{"formula": "ZnTiMoO6", "sg": "R3", "xc": "r2SCANh", "computed band-gap energy (incl. SOC) [eV]": 4.16, "energy relative to the most stable decomposition products [meV per atom]": 83}
{"formula": "Sc₂H₂S(011̄1)", "sg": "P3̄m1", "xc": "r2SCAN meta-GGA", "E_vac − E_F [eV]": 2.87}
{"formula": "Ag₂SiP₂", "sg": "I4̄2d", "xc": "r2SCAN meta-GGA", "computed min. direct gap [eV]": 0.39}
{"formula": "sillimanite (Al2SiO5)", "sg": "Pnma", "case": "temperature: 300", "experimental value": "thermal conductivity = 9.1 W/(m K) (sillimanite, dense, approximate)", "xc": "r2SCAN meta-GGA", "r2SCAN-BTE phonon thermal conductivity at room temperature, maximised over all directions [W/m·K]": 28.50, "isotropic average of the lattice thermal conductivity tensor at room temperature without isotopic disorder (phonon Boltzmann equation, r2SCAN meta-GGA) [W/m·K]": 18.76, "four-phonon scattering fraction for heat-carrying modes at room temperature from the Boltzmann transport equation with r2SCAN [%]": 8.9, "mean free path above which phonons carry half of the heat at room temperature (Boltzmann transport, r²SCAN) [nm]": 50.0, "r2SCAN-BTE κ_l ∥ a at room temperature [W/m·K]": 13.12, "κ_ph(300 K) parallel to b from the Peierls–Boltzmann equation at the r²SCAN level [W/m·K]": 14.09}
{"formula": "Tl₅SrTiVS₈", "sg": "P2₁2₁2", "xc": "r2SCAN+rVV10", "G-modulus [GPa]": 9, "tensile modulus [GPa]": 25}
{"formula": "FeSn₂SbO₈(100)", "sg": "Immm", "xc": "r2SCAN+U", "surface energy σ [J m-2]": 1.25}
{"formula": "B-vanadium(V) oxide", "sg": "C2/c", "experimental value": "V2O5 (Pmmn): smallest direct gap = 2.3 eV (powder, diffuse reflectance), density = 3.357 g/cm³", "xc": "r2SCANh", "computed min. direct gap [eV]": 2.65, "density [g/cm3]": 4.27, "energy relative to the most stable decomposition products [meV per atom]": 57}
{"formula": "TiTaRe₂", "sg": "R3̄m", "case": "gap: HSE06, wavelength: 365, period: 100, width: 30, height: 150", "xc": "PBEsol, with independent particles", "film RI at 365 nm": 4.16, "k_film(365 nm)": 3.33}
{"formula": "sphalerite-type cadmium telluride", "case": "bands: hse06, direction: fastest, kelvin: 300, field: 100, length: 50", "xc": "ensemble Monte Carlo (on r2SCAN's valleys corrected by HSE06)", "mean electron velocity over the first 50 nm of travel (E = 100 kV/cm) [10⁷ cm/s]": 4.26, "longitudinal electron mobility (∥ E, Monte Carlo) [cm2/V·s]": 1400}
{"formula": "Ba₃La₂Ge₂Se₄", "sg": "R3̄m", "xc": "r2SCAN+rVV10", "G-modulus [GPa]": 25, "tensile modulus [GPa]": 65}
{"formula": "WSb₂O₆", "sg": "Aea2", "case": "spin polarization neglected", "experimental value": "WSb2O6 (tungstibite, P21212): density = 6.9 g/cm³ (single crystal)", "xc": "r2SCAN meta-GGA", "density [g/cm3]": 6.77, "cohesive energy E_c [eV atom⁻¹]": 5.15}
{"formula": "Mn2PdO6", "sg": "Pnnm", "xc": "r2SCAN+U", "bulk modulus K [GPa]": 223}
{"formula": "Ba₃PdO₄", "sg": "Pmmm", "xc": "r2SCAN+rVV10", "E_form [eV atom⁻¹]": -2.40}
{"formula": "Ni4GeTe2", "sg": "R-3m", "xc": "DFT (PBEsol)", "total magnetic moment per atom [μB/atom]": 0.00}
{"formula": "AgScTe₂", "sg": "P3̄m1", "xc": "r2SCAN+rVV10", "fully quasi-harmonic mean linear thermal expansivity at room temperature computed with r2SCAN [ppm/K]": 20.9, "absolute ratio of negative- to positive-Grüneisen mode contributions to thermal expansion at room temperature, calculated with r²SCAN [%]": 0.00, "isentropic pressure derivative of temperature (∂T/∂p)_S at room temperature (vdW-corrected r2SCAN) [K/GPa]": 10.5}
{"formula": "Bi4CoRh3Te4", "sg": "R3", "case": "temperature: 600, bands: hse06, carriers: holes, doping: 19", "xc": "strained cells' levels (r2SCAN, without spin-orbit coupling)", "deformation potential E_def of the valence band [eV]": 2.1}
{"formula": "LuBiS₃", "sg": "Pnma", "xc": "r2SCANh", "computed min. direct gap [eV]": 3.07, "computed band-gap energy (incl. SOC) [eV]": 2.31, "density [g/cm3]": 6.59, "energy relative to the most stable decomposition products [meV per atom]": 23}
{"formula": "Ga₂CN", "sg": "P4̄m2", "xc": "r2SCAN meta-GGA", "density [g/cm3]": 5.76, "energy relative to the most stable decomposition products [meV per atom]": 478, "cohesive energy E_c [eV atom⁻¹]": 4.37, "DOS(E_F) [per eV per atom]": 0.23}
{"formula": "RhCu₃Be₄", "sg": "Im3̄m", "case": "spin-orbit: if heavy", "xc": "linear response in r2SCAN", "electron-phonon mass enhancement parameter λ": 0.58}
{"formula": "MoNF", "sg": "Pc", "xc": "r2SCAN meta-GGA", "max. atomic moment [μB]": 0.72, "μ_0M [T]": 0.00, "energy change from FM to the most stable non-FM ordering [meV per magnetic atom]": -29}
{"formula": "Ag₂HgSnTe₄", "sg": "I4̄", "xc": "Boltzmann transport at a constant relaxation time (r2SCAN's bands fitted to HSE06's, with spin-orbit coupling)", "inertial (conductivity) effective mass at room temperature with 10²⁰ holes/cm³ [m_e]": 0.47, "CRTA Seebeck coefficient α at a p-type carrier density of 10²⁰ cm⁻³ and 300 K [uV/K]": 88, "n-type power factor anisotropy at room temperature (best-axis peak over worst-axis value at the same doping)": 1.0, "ratio of the maximum p-type power factor along the best axis to the worst-axis power factor at the same carrier concentration and 300 K": 1.0, "complexity factor N_v*K* at an electron doping level of 10²⁰ cm⁻³ and T = 300 K": 1.7, "p-type Fermi surface complexity factor N_v*K* at 10²⁰ cm⁻³ and 300 K": 1.7}
{"formula": "cubic hafnium pyrovanadate", "sg": "Pa3̄", "case": "element: V", "xc": "harmonic phonons in HSE06 (as a correction to r2SCAN's)", "lowest HSE06 optical phonon frequency at Γ (negative if imaginary) [cm⁻¹]": 51, "highest Γ-point phonon frequency without LO-TO splitting (HSE06) [cm⁻¹]": 1078, "lowest phonon frequency at cell-doubling wavevectors (HSE06, negative if imaginary) [cm⁻¹]": 38, "HSE06 imaginary soft-mode frequency (most negative value, 0 if none) [cm⁻¹]": 0, "HSE06 maximum phonon frequency ω_max [cm⁻¹]": 1080, "mean phonon wavenumber at the HSE06 level [cm⁻¹]": 396}
{"formula": "NF3", "sg": "I-43m", "case": "(310) surface", "xc": "r2SCAN+rVV10", "surface energy σ [J m-2]": 0.04}
{"formula": "HgCd₂BeTe₄", "sg": "Pmm2", "xc": "r2SCAN+rVV10", "volume [Å³ per atom]": 31.1}
{"formula": "Rb₆PdGe₂S₈", "sg": "P1̄", "xc": "rev-vdW-DF2", "volume [Å³ per atom]": 30.0}
{"formula": "Ra6TmAc(BO3)6", "sg": "R-3", "xc": "r2SCAN meta-GGA", "density [g/cm3]": 6.97, "energy relative to the most stable decomposition products [meV per atom]": 31}
{"formula": "NaAgSe₂(313̄)", "sg": "C2/m", "xc": "r2SCAN+rVV10", "surface energy σ [J m-2]": 0.36}
{"formula": "CdSb₂Br₂", "sg": "R3̄m", "xc": "r2SCAN+D4", "G-modulus [GPa]": 10, "tensile modulus [GPa]": 26}
{"formula": "Ca₂AsF₃", "sg": "P222₁", "xc": "r2SCAN meta-GGA", "computed bandgap [eV]": 0.82}
{"formula": "BaSnGeSbAs", "sg": "P4₂", "case": "temperature: 300", "xc": "r2SCAN meta-GGA", "c-axis κ_lat at room temperature from first-principles Boltzmann transport (r²SCAN) [W/m·K]": 0.43}
{"formula": "PbAl₆P₆Se₂S₂₄", "sg": "P1", "xc": "r2SCAN+rVV10", "density [g/cm3]": 2.54, "energy relative to the most stable decomposition products [meV per atom]": 44, "cohesive energy E_c [eV atom⁻¹]": 3.86}
{"formula": "Sc3InO6", "sg": "Pcca", "case": "(111) surface", "xc": "r2SCAN meta-GGA", "surface energy σ [J m-2]": 1.09}